Formula  Symmetry  System  Method  Remark  Result  experimental value
GePdSe<sub>4</sub>  -  2D sheet  HSE12  -  calculated widest gap near the Fermi level 1.259 eV; calculated gap between filled and empty levels 1.259 eV  -
Br<sub>4</sub>Cu<sub>2</sub>KLi  I222  substitutional Mg on the Li site, on 1 of 4 sublattice sites  DFT-HSE06  -  calculated widest gap near the Fermi level 2.880 eV; calculated gap between filled and empty levels 0.000 eV  -
kaliochalcite (Cu<sub>2</sub>H<sub>3</sub>KO<sub>10</sub>S<sub>2</sub>)  -  -  DFT-HSE06  doubtful  calculated widest gap near the Fermi level 3.863 eV  -
BiSbSe<sub>2</sub>Te  P-1  substitutional Br on the Se site (next to 2 Bi and 1 Sb), on 1 of 12 sublattice sites  DFT (LDA)  -  calculated widest gap near the Fermi level 0.512 eV; calculated gap between filled and empty levels 0.000 eV  undoped BiSbSe2Te (tetradymite solid solution, R-3m): band gap 0.3 eV (77 K, scanning tunneling spectroscopy)
As<sub>4</sub>SiSnZn<sub>2</sub>  I-4  substitutional In on the Si site, on 1 of 4 sublattice sites  DFT-r2SCAN  -  calculated widest gap near the Fermi level 0.731 eV; calculated gap between filled and empty levels 0.000 eV  -
Mg<sub>4</sub>PbSe<sub>5</sub>  Imm2  substitutional Te on the Se site (next to 4 Mg), with 10% tellurium  DD-PBE0  -  calculated widest gap near the Fermi level 2.617 eV; calculated gap between filled and empty levels 2.617 eV  -
MgC<sub>5</sub>P<sub>2</sub>H<sub>16</sub>O<sub>9</sub>Cl<sub>2</sub>  P-1  neutral vacant O site (site 1 of 9), 70-site supercell  HSE06+D3(BJ)  -  calculated widest gap near the Fermi level 6.183 eV; calculated gap between filled and empty levels 6.183 eV  -
GeIn<sub>2</sub>NiO<sub>6</sub>  R3  neutral Ge on the Ni site, 40-site supercell  HISS  doubtful  calculated widest gap near the Fermi level 2.426 eV  -
rhombohedral Bi<sub>2</sub>Te<sub>3</sub>  -  -  HSE12s  -  calculated widest gap near the Fermi level 0.864 eV; calculated gap between filled and empty levels 0.864 eV  band gap 0.13 eV (rhombohedral tetradymite, earlier experiments)
GaI<sub>4</sub>In<sub>2</sub>Na  P2/m  neutral I on the Na site, 32-site supercell  DFT-HSE06  doubtful: the moment doesn't fit the electron count, so bands are partly filled on this k-mesh  calculated widest gap near the Fermi level 1.157 eV; calculated gap between filled and empty levels 0.000 eV; net spin moment of the cell 1 μB; largest spin moment on one atom 0.125 μB  -
SrAl2Se4  Cccm  Hg substituting for Al, 1 in 16  DFT-r2SCAN  -  calculated widest gap near the Fermi level 3.140 eV; calculated gap between filled and empty levels 0.000 eV  -
FeLiMgO<sub>3</sub>  C2  neutral vacant Li site, 36-site supercell  DFT-r2SCAN  -  calculated widest gap near the Fermi level 0.921 eV; calculated gap between filled and empty levels 0.000 eV  -